Simulation summary

PET-MAD-S 1.6 (machine-learned potential) gives a neutral N interstitial defect (N_i) in hexagonal Ti3Ag (#194) (24-atom cell, Ag-rich) a formation enthalpy of -4.49 eV.
PW91 gives the neutral Ge vacancy (V_Ge) (site 3 of 6) in trigonal SnGe3 (#156) (32-atom cell, Sn-rich) (remark: doubtful: it includes the strain energy of another functional's geometry) a formation enthalpy of 0.48 eV.
PBE+D3 gives the neutral N vacancy (V_N) (next to 1 Ga and 3 In) in monoclinic In2GaAlN4 (#4) (32-atom cell, from the pure elements) (remark: doubtful: it includes the strain energy of another functional's geometry) a formation enthalpy of 1.76 eV.
PET-OMAD-S (machine-learned potential) predicts that a neutral In interstitial in In4PAs3 (Cmm2) (32-atom cell, from the pure elements) has a formation enthalpy of 2.17 eV.
MACE-MPA-0 (machine-learned potential) predicts that a neutral As vacancy in EuCuAs (P63/mmc) (24-atom cell, from the pure elements) has a formation enthalpy of 3.67 eV.
DFT (LDA) predicts that a neutral Ge antisite on the Si site (Ge_Si) (site 2 of 2) in tetragonal GeSi5N8 (#82) (28-atom cell, from the pure elements) (remark: doubtful: it includes the strain energy of another functional's geometry) has a formation enthalpy of 2.52 eV.
PET-OMat-S (machine-learned potential) predicts that a neutral Te vacancy (next to 3 Ge and 3 Sb) in a sheet of GeSb2Te4 (28-atom cell, from the pure elements) has a formation enthalpy of 1.28 eV.
SevenNet-0 (machine-learned potential) gives the neutral Li vacancy (V_Li) (site 1 of 2) in rhombohedral Li2TaNbO6 (#146) (40-atom cell, from the pure elements) a formation enthalpy of 4.32 eV.
SevenNet-0 (machine-learned potential) gives the neutral C vacancy (V_C) in rhombohedral ZrNbCN (#160) (28-atom cell, from the pure elements) a formation enthalpy of 1.18 eV.
MACE-MPA-0 (machine-learned potential) predicts that the neutral Ti vacancy (V_Ti) (4-fold site) in rhombohedral Ti8C5 (#166) (26-atom cell, Ti-rich) has a formation enthalpy of 5.15 eV.
DFT (PBEsol) predicts that a neutral Si antisite on the Ni site (Si_Ni) in cubic TaNiSi (#216) (24-atom cell, from the pure elements) has a formation enthalpy of 2.35 eV.
DFT (PBEsol) gives a neutral Pb-on-Sn antisite in PbSnTe2 (Cmmm) (under -1% of biaxial strain in the (110) plane ({100} on the underlying cubic axes), 32-atom cell, from the pure elements) a formation enthalpy of -0.16 eV.
DFT (PBEsol) gives the neutral Ni vacancy (V_Ni) (next to 2 Co, 2 Fe, 2 Mn and 6 Ni) in tetragonal MnFeCoNi5 (#123) (32-atom cell, from the pure elements) a formation enthalpy of 2.14 eV.
DFT (PBEsol) predicts that the neutral Te vacancy (V_Te) (next to 3 Cd and 1 Mg) in rhombohedral MgCdTe2 (#160) (28-atom cell, from the pure elements) has a formation enthalpy of 2.78 eV.
DFT (r2SCAN) gives a neutral Hf antisite on the Ti site (Hf_Ti) (site 1 of 2) in monoclinic HfTi3N4 (#12) (32-atom cell, from the pure elements) (remark: doubtful: it includes the strain energy of another functional's geometry) a formation enthalpy of 0.42 eV.
DFT (LDA) predicts that a neutral Li interstitial in Pb2ZrTiO6 (P4mm) (30-atom cell, from the pure elements) (remark: doubtful: it includes the strain energy of another functional's geometry) has a formation enthalpy of -0.55 eV.
PET-MAD-S 1.6 (machine-learned potential) predicts that a neutral Ti-on-Ta antisite in TaTi3Si4 (Pmmm) (32-atom cell, from the pure elements) has a formation enthalpy of -0.66 eV.
SevenNet-0 (machine-learned potential) gives the neutral Si vacancy (V_Si) (site 1 of 2) in tetragonal HfTiSi2O8 (#119) (36-atom cell, from the pure elements) a formation enthalpy of 12.67 eV.
In the lab, Pt (Fm-3m) shows a vacancy formation energy of 1.54 eV (single crystal, bulk vacancy, from islands on (111) surface, island size change kinetics). GFN1-xTB (tight binding) gives the neutral vacancy (V_Pt) in Pt (platinum) (27-atom cell, from the pure elements) a formation enthalpy of -0.33 eV.
DFT (r2SCAN) predicts that a neutral Sb antisite on the Pt site (Sb_Pt) in geversite (platinum diantimonide) (48-atom cell, Sb-rich) has a formation enthalpy of 1.34 eV.
DFT (r2SCAN) gives the neutral Pt vacancy (V_Pt) in monoclinic Fe9CoPt2 (#10) (24-atom cell, from the pure elements) a formation enthalpy of 2.31 eV.
DFT (PBEsol) gives the neutral O vacancy (V_O) (site 2 of 2) in δ-HAlO2 (#31) (32-atom cell, from the pure elements) a formation enthalpy of 4.90 eV.
PET-OMat-S (machine-learned potential) predicts that the neutral Si vacancy (V_Si) (8-fold site) in C49 titanium disilicide (30-atom cell, Si-rich) has a formation enthalpy of 1.31 eV.
PBE+D3(BJ) gives the neutral Al vacancy (V_Al) (3-fold site) in monoclinic Al2CS (#8) (under -1.6% of biaxial strain in the (11-20) plane (on the ordered crystal's own axes), 32-atom cell, from the pure elements) (remark: doubtful: it includes the strain energy of another functional's geometry) a formation enthalpy of 6.08 eV.
DFT (PBEsol) predicts that a neutral P antisite on the Ga site (P_Ga) in orthorhombic GaAlPSb (#25) (32-atom cell, from the pure elements) has a formation enthalpy of 1.65 eV.
r²SCAN+D3(BJ) predicts that the neutral Mo vacancy (V_Mo) (site 1 of 2) in monoclinic W2Mo2SSe7 (#8) (24-atom cell, from the pure elements) (remark: doubtful: it includes the strain energy of another functional's geometry) has a formation enthalpy of 5.32 eV.
DFT (PBEsol) gives a neutral Ga antisite on the As site (Ga_As) in CuPt-ordered Ga2PAs (#160) (28-atom cell, from the pure elements) a formation enthalpy of 2.15 eV.
r²SCAN+D4 gives a neutral Ag-on-S antisite in Ag2GaAlS4 (I-4) (32-atom cell, from the pure elements) (remark: doubtful: it includes the strain energy of another functional's geometry) a formation enthalpy of 4.06 eV.
MACE-MPA-0 (machine-learned potential) predicts that the neutral S vacancy (V_S) (site 1 of 3) in a sheet of Sn2PtS3Se3 (27-atom cell, from the pure elements) has a formation enthalpy of 1.20 eV.
When Pd (Fm-3m) is measured, the vacancy formation energy is 1.85 eV (by positron annihilation). DFT (r2SCAN) gives the neutral vacancy (V_Pd) in tetragonal Pd (palladium) (#139) (under +1% of biaxial strain in the (001) plane, 27-atom cell, from the pure elements) a formation enthalpy of 1.29 eV.
SevenNet-0 (machine-learned potential) predicts that a neutral Al antisite on the Ta site (Al_Ta) (site 1 of 3) in trigonal TiTa3Al2C2 (#156) (32-atom cell, from the pure elements) has a formation enthalpy of 1.67 eV.
PET-OMat-S (machine-learned potential) predicts that the neutral Zn vacancy (V_Zn) in tetragonal HgZnTe2 (#115) (32-atom cell, from the pure elements) has a formation enthalpy of 1.73 eV.